First-principles data

trigonal ZnCd3S2Se2 in #156
functional: HSE06@PBE
theoretical Eg: 1.7 eV

InGa7Se4S4 in Cm, +2% uniaxial strain along [010], other dimensions held
functional: HSE06@PBE
theoretical Eg: 1.6 eV

tetragonal cadmium silicon phosphide in #115, 2 GPa
functional: MS2
theoretical Eg: 0.9 eV
measured: CdSiP2 (chalcopyrite, I-42d) at ambient pressure: band gap 2.2 eV (298 K)

rhombohedral Fe2RuNi in #166, constrained to the Fe2CoNi lattice
functional: PW91
theoretical Eg: 0.0 eV

NaAlNBr in R3m
functional: LDA
theoretical Eg: 0.0 eV

moissanite-6H (silicon carbide), P63mc before relaxation
functional: HSE06
theoretical Eg: 3.0 eV
measured: band gap 3.0 eV (6H, UV-Vis-NIR transmission)

trigonal Na2SO in #157, +2% isotropic strain within the (0001) plane
functional: PBE0@PBE
theoretical Eg: 3.1 eV

trigonal ordered GaSe0.75S0.25 in #156, (0001) plane strained biaxially by -3.6%, remaining dimensions unchanged
functional: PBE0@PBE
theoretical Eg: 2.6 eV

tetragonal ordered Hf0.5Zr0.5O2 in #115, (001) plane strained biaxially by +1.6%, remaining dimensions unchanged
functional: GW (G0W0 from LDA)
theoretical Eg: 5.7 eV

orthorhombic tantala in #25, shear strain of +4.5% between the [100] and [001] directions
functional: HSE06@PBE
theoretical Eg: 3.9 eV
measured: unstrained Ta2O5 (phase not stated): band gap 4.2 eV (300 K)

NaLaS2 in I41/amd, started as Fdd2
functional: HSE06
theoretical Eg: 3.3 eV

cubic lithia in #225
functional: r2SCAN
theoretical Eg: 5.7 eV
measured: optical gap 6.6 eV (optical absorption)

cubic SZO in #221
functional: HSE06
theoretical Eg: 4.9 eV

tetragonal Ca2TiSbO6 in #123
functional: PBE
theoretical Eg: 0.0 eV

YScAl2N4 in Pmm2
functional: PBE
theoretical Eg: 0.8 eV

orthorhombic ordered Ga0.25Al0.75As in #38, ε_[100] = +3%, uniaxial
functional: HSE06@PBE
theoretical Eg: 1.6 eV
measured: unstrained Ga0.25Al0.75As (alloy, F-43m): band gap 2.0 eV (300 K, indirect, Schottky barrier photoresponse)